First-principles data

Compound & Symmetry & System & Theory & Remark & Result & observed \\
\hline
CoIr2NiSi4 & Pm & -1% biaxial strain in the (001) plane & SevenNet-0 (machine-learned potential) & - & average volume per atom 13.0 A^3/atom & - \\
Se (selenium) & C2/m & - & LDA & - & average volume per atom 21.4 A^3/atom & Se (P21/c): volume 28.47 Å³/atom (173 K, diffraction) \\
Al$_4$TeSe$_2$S & P3m1 & same cell size and shape as Ga$_4$TeSe$_2$S & PBE+D3(BJ) & - & hole eff. mass (directional harmonic avg.) 0.322 m_0 & - \\
RbF (rubidium fluoride) & Fm-3m & - & LDA & - & average volume per atom 20.4 A^3/atom & volume 22.43 Å³/atom (diffraction) \\
MgI$_2$O$_6$ & P3 & (0001) biaxial strain, ε = -1.6% & PBE+D3(BJ) & - & average volume per atom 14.0 A^3/atom & - \\
BaLaInO$_4$ (barium lanthanum indate) & I4mm & - & PBE & - & electron effective mass m* 0.68 m_0 & - \\
La$_3$AlC & Pm-3m & - & PET-OMat-S (machine-learned potential) & - & bulk elastic modulus 53 GPa & - \\
AgCuPdIn & F-43m & - & PBEsol & - & calculated density 10.39 g/cm^3; mean nearest-neighbour distance 2.731 Å; unit-cell parameter a 6.307 Å; mean bond length between the In site and its 8 nearest neighbours 2.731 Å & - \\
Gd$_2$MnAlO$_6$ & R-3 & - & PET-OMat-S (machine-learned potential) & - & average volume per atom 11.2 A^3/atom & - \\
GeSiO$_4$ & C222$_1$ & (010) biaxial strain, ε = -1% & PBEsol & - & longest Si bond length in the first coordination shell 1.630 Å; out-of-plane strain normal to (010) 0.267 % & - \\
ZnSe (zinc selenide) & P6$_3$/mmc & - & r2SCAN & doubtful: it includes the strain energy of another functional's geometry & total energy per atom referenced to the zinc-blende (B3) structure 341.8 meV/atom & - \\
Fe$_2$PdPt & P3m1 & - & EAM (force field) & - & bulk elastic modulus 168 GPa & - \\